| Compound | Symmetry | Functional | Remark | Formation energy [eV/atom] | observed |
|---|---|---|---|---|---|
| V7AlN2 | No. 225 | r2SCAN | - | -0.62 | - |
| Mn5Ga2Sn | I-4m2 | HSE06 | not the ground state | -0.03 | - |
| Ta6AgAu | Pm-3 | HSE06 | doubtful: it includes the strain energy of another functional's geometry | 0.12 | - |
| Mg9Te2SeC9 | No. 189 | SevenNet-l3i5 (machine-learned potential) | - | -0.06 | - |
| Ga5B3N7P | No. 156 | LDA | doubtful: it includes the strain energy of another functional's geometry | -0.58 | - |
| MgSb2O6 | No. 162 | HSE06 | - | -1.77 | MgSb2O6 (bystromite (tetragonal), P42/mnm): formation enthalpy -1743 kJ/mol (powder, 298.15 K, high-temperature oxide melt solution calorimetry) |
| Zr3Rh | No. 223 | LDA | - | -0.38 | - |
| CrMnAs | No. 129 | vdW-DF2 | doubtful: it includes the strain energy of another functional's geometry | 0.20 | - |
| CuHgGe2P3As | No. 1 | PET-OMat-S (machine-learned potential) | - | 0.00 | - |
| Ca2Ta2O7 | No. 12 | SCAN | doubtful: it includes the strain energy of another functional's geometry | -3.30 | - |
| Sc4TaTiCo6 | I4/mmm | PBEsol | - | -0.35 | - |
| SrB2S4 | R-3 | PBEsol | - | -0.95 | - |
| Au3Si | No. 221 | PBEsol | - | 0.14 | - |
| MgLa2TaO6 | No. 148 | LAK | doubtful: it includes the strain energy of another functional's geometry | -3.40 | - |
| Li2PtH6 | No. 225 | LDA | - | -0.52 | - |
| GePb2C2Sn | No. 119 | OFR2 | doubtful: it includes the strain energy of another functional's geometry | 0.90 | - |
| Sc4Sb2PSe | No. 123 | PET-OMat-S (machine-learned potential) | - | -1.18 | - |
| YGeTeO6 | No. 149 | SOGGA11 | - | -1.57 | - |
| HfPdCo | I4mm | RPA@PBEsol | doubtful: it includes the strain energy of another functional's geometry | -0.41 | - |
| Mg2GdCu | No. 139 | PBEsol | - | 0.07 | - |
| Al4CN2O | I-42m | SevenNet-l3i5 (machine-learned potential) | - | -1.35 | - |
| GaAl5P4N2 | Cm | rSCAN | doubtful: it includes the strain energy of another functional's geometry | -0.75 | - |
| Mo2TiS6 | No. 162 | r²SCAN+rVV10 | - | -1.02 | - |
| CdIn2Se4 | No. 111 | PBEsol+D3(BJ) | - | -0.48 | - |